Calculated properties

## AgNbO7Se2 (Cmcm)
GW (G0W0@r2SCAN) results
calculated band gap: 3.69 eV
observed: band gap 3.12 eV (powder, 295 K, diffuse reflectance)

## AgCd2InS4 (silver cadmium indium sulfide) (Cm)
GW (G0W0@r2SCAN) results
calculated band gap: 1.52 eV